First-principles data

When Zr4N (space group Pm-3m) is calculated with r²SCAN (remark: metallic, and in good metals electrons carry most of the heat), the B/G is 1.88, the P-wave velocity VP is 5.95 km s⁻¹, the transverse elastic wave velocity vt is 3.32 km s⁻¹, the average sound speed v_avg is 3.69 km s⁻¹, the characteristic Debye temperature Θ is 412 K and the minimum lattice thermal conductivity is 0.98 W/mK.

We ran r2SCAN+rVV10 on 1T-titanium diselenide and found that its B/G is 1.46, its P-wave velocity VP is 3.69 km s⁻¹, its transverse elastic wave velocity vt is 2.21 km s⁻¹, its average sound speed v_avg is 2.44 km s⁻¹, its characteristic Debye temperature Θ is 260 K and its minimum lattice thermal conductivity is 0.57 W/mK. Measurements on TiSe2 (P-3m1) find a Debye temperature of 244 K (hexagonal layered, charge density wave state, ceramic, calorimetric, low-temperature heat capacity fit).

We ran r²SCAN on PbPd(IO3)4 (space group P1) and found that its B/G is 1.49, its P-wave velocity VP is 2.94 km s⁻¹, its transverse elastic wave velocity vt is 1.75 km s⁻¹, its average sound speed v_avg is 1.94 km s⁻¹, its characteristic Debye temperature Θ is 228 K and its minimum lattice thermal conductivity is 0.56 W/mK.

We ran r²SCAN on Au2MgY (space group Fm-3m) (remark: metallic, and in good metals electrons carry most of the heat) and found that its B/G is 4.49, its P-wave velocity VP is 3.42 km s⁻¹, its transverse elastic wave velocity vt is 1.42 km s⁻¹, its average sound speed v_avg is 1.60 km s⁻¹, its characteristic Debye temperature Θ is 174 K and its minimum lattice thermal conductivity is 0.46 W/mK.

We ran r²SCAN on BaAuZn2Sn (space group I4mm) (remark: metallic, and in good metals electrons carry most of the heat) and found that its B/G is 2.32, its P-wave velocity VP is 3.40 km s⁻¹, its transverse elastic wave velocity vt is 1.78 km s⁻¹, its average sound speed v_avg is 1.99 km s⁻¹, its characteristic Debye temperature Θ is 205 K and its minimum lattice thermal conductivity is 0.46 W/mK.

When Mn4MoSc (space group F-43m) is calculated with r²SCAN (remark: metallic, and in good metals electrons carry most of the heat), the B/G is 1.35, the P-wave velocity VP is 5.16 km s⁻¹, the transverse elastic wave velocity vt is 3.15 km s⁻¹, the average sound speed v_avg is 3.48 km s⁻¹, the characteristic Debye temperature Θ is 419 K and the minimum lattice thermal conductivity is 1.0 W/mK.

We ran r²SCAN on Zn4Co (space group I4/m) (remark: metallic, and in good metals electrons carry most of the heat) and found that its B/G is 2.30, its P-wave velocity VP is 4.82 km s⁻¹, its transverse elastic wave velocity vt is 2.53 km s⁻¹, its average sound speed v_avg is 2.83 km s⁻¹, its characteristic Debye temperature Θ is 359 K and its minimum lattice thermal conductivity is 1.0 W/mK.

When AlFe8Zr3 (space group P3m1) is calculated with r²SCAN (remark: metallic, and in good metals electrons carry most of the heat), the B/G is 1.87, the P-wave velocity VP is 5.80 km s⁻¹, the transverse elastic wave velocity vt is 3.24 km s⁻¹, the average sound speed v_avg is 3.61 km s⁻¹, the characteristic Debye temperature Θ is 442 K and the minimum lattice thermal conductivity is 1.2 W/mK.

We ran r²SCAN on La2Ni2SbP (space group P-6m2) (remark: metallic, and in good metals electrons carry most of the heat) and found that its B/G is 2.41, its P-wave velocity VP is 4.64 km s⁻¹, its transverse elastic wave velocity vt is 2.40 km s⁻¹, its average sound speed v_avg is 2.69 km s⁻¹, its characteristic Debye temperature Θ is 287 K and its minimum lattice thermal conductivity is 0.68 W/mK.

We ran r²SCAN on PtRuNiNb (space group Pmmm) (remark: metallic, and in good metals electrons carry most of the heat) and found that its B/G is 1.93, its P-wave velocity VP is 5.79 km s⁻¹, its transverse elastic wave velocity vt is 3.20 km s⁻¹, its average sound speed v_avg is 3.57 km s⁻¹, its characteristic Debye temperature Θ is 440 K and its minimum lattice thermal conductivity is 1.2 W/mK.

We ran r2SCAN+rVV10 on HfAg2BaS4 (space group I222) and found that its B/G is 2.99, its P-wave velocity VP is 3.34 km s⁻¹, its transverse elastic wave velocity vt is 1.60 km s⁻¹, its average sound speed v_avg is 1.80 km s⁻¹, its characteristic Debye temperature Θ is 185 K and its minimum lattice thermal conductivity is 0.43 W/mK.

When TaRb2SBr5 (space group I4mm) is calculated with r2SCAN+rVV10, the B/G is 1.91, the P-wave velocity VP is 2.54 km s⁻¹, the transverse elastic wave velocity vt is 1.41 km s⁻¹, the average sound speed v_avg is 1.57 km s⁻¹, the characteristic Debye temperature Θ is 149 K and the minimum lattice thermal conductivity is 0.30 W/mK.

We ran r²SCAN on Sc3Mg3Pt2Au (space group P-62m) (remark: metallic, and in good metals electrons carry most of the heat) and found that its B/G is 7.31, its P-wave velocity VP is 3.89 km s⁻¹, its transverse elastic wave velocity vt is 1.32 km s⁻¹, its average sound speed v_avg is 1.50 km s⁻¹, its characteristic Debye temperature Θ is 167 K and its minimum lattice thermal conductivity is 0.51 W/mK.

When Au2AgIrBa6 (space group R3) is calculated with r²SCAN (remark: metallic, and in good metals electrons carry most of the heat), the B/G is 2.27, the P-wave velocity VP is 2.31 km s⁻¹, the transverse elastic wave velocity vt is 1.22 km s⁻¹, the average sound speed v_avg is 1.36 km s⁻¹, the characteristic Debye temperature Θ is 116 K and the minimum lattice thermal conductivity is 0.22 W/mK.

We ran r²SCAN on InPd2Gd2 (space group P4/mbm) (remark: metallic, and in good metals electrons carry most of the heat) and found that its B/G is 2.60, its P-wave velocity VP is 3.77 km s⁻¹, its transverse elastic wave velocity vt is 1.90 km s⁻¹, its average sound speed v_avg is 2.13 km s⁻¹, its characteristic Debye temperature Θ is 225 K and its minimum lattice thermal conductivity is 0.53 W/mK.

We ran r2SCAN+U on Co3La4O10 (space group Fmm2) (remark: metallic, and in good metals electrons carry most of the heat) and found that its B/G is 1.99, its P-wave velocity VP is 6.39 km s⁻¹, its transverse elastic wave velocity vt is 3.50 km s⁻¹, its average sound speed v_avg is 3.91 km s⁻¹, its characteristic Debye temperature Θ is 505 K and its minimum lattice thermal conductivity is 1.4 W/mK.

When W4MgO12 (space group P1) is calculated with r2SCAN+U, the B/G is 1.41, the P-wave velocity VP is 5.25 km s⁻¹, the transverse elastic wave velocity vt is 3.17 km s⁻¹, the average sound speed v_avg is 3.50 km s⁻¹, the characteristic Debye temperature Θ is 453 K and the minimum lattice thermal conductivity is 1.2 W/mK.

We ran r²SCAN on Ni9YSi3 (space group C2/m) (remark: metallic, and in good metals electrons carry most of the heat) and found that its B/G is 2.31, its P-wave velocity VP is 6.37 km s⁻¹, its transverse elastic wave velocity vt is 3.34 km s⁻¹, its average sound speed v_avg is 3.73 km s⁻¹, its characteristic Debye temperature Θ is 488 K and its minimum lattice thermal conductivity is 1.4 W/mK.

We ran r²SCAN on Nb3CuRbCl9 (space group P-1) and found that its B/G is 1.87, its P-wave velocity VP is 3.34 km s⁻¹, its transverse elastic wave velocity vt is 1.87 km s⁻¹, its average sound speed v_avg is 2.08 km s⁻¹, its characteristic Debye temperature Θ is 216 K and its minimum lattice thermal conductivity is 0.48 W/mK.

When IrCo2ScB (space group P4/mmm) is calculated with r²SCAN (remark: metallic, and in good metals electrons carry most of the heat), the B/G is 1.88, the P-wave velocity VP is 5.53 km s⁻¹, the transverse elastic wave velocity vt is 3.09 km s⁻¹, the average sound speed v_avg is 3.44 km s⁻¹, the characteristic Debye temperature Θ is 441 K and the minimum lattice thermal conductivity is 1.2 W/mK.

When ZnPd3Sb8 (space group R-3) is calculated with r²SCAN (remark: metallic, and in good metals electrons carry most of the heat), the B/G is 2.68, the P-wave velocity VP is 3.94 km s⁻¹, the transverse elastic wave velocity vt is 1.97 km s⁻¹, the average sound speed v_avg is 2.21 km s⁻¹, the characteristic Debye temperature Θ is 229 K and the minimum lattice thermal conductivity is 0.53 W/mK.

We ran r²SCAN on Sn4PtRh2 (space group R-3m) (remark: metallic, and in good metals electrons carry most of the heat) and found that its B/G is 2.83, its P-wave velocity VP is 4.34 km s⁻¹, its transverse elastic wave velocity vt is 2.13 km s⁻¹, its average sound speed v_avg is 2.39 km s⁻¹, its characteristic Debye temperature Θ is 261 K and its minimum lattice thermal conductivity is 0.64 W/mK.

We ran r2SCAN+rVV10 on C16H26Co2O4P2 (space group P-1) and found that its B/G is 2.07, its P-wave velocity VP is 3.28 km s⁻¹, its transverse elastic wave velocity vt is 1.78 km s⁻¹, its average sound speed v_avg is 1.98 km s⁻¹, its characteristic Debye temperature Θ is 275 K and its minimum lattice thermal conductivity is 0.83 W/mK.

When buetschliite-type K2MnSe2O6 is calculated with r2SCAN+U, the B/G is 2.13, the P-wave velocity VP is 4.83 km s⁻¹, the transverse elastic wave velocity vt is 2.60 km s⁻¹, the average sound speed v_avg is 2.90 km s⁻¹, the characteristic Debye temperature Θ is 346 K and the minimum lattice thermal conductivity is 0.90 W/mK.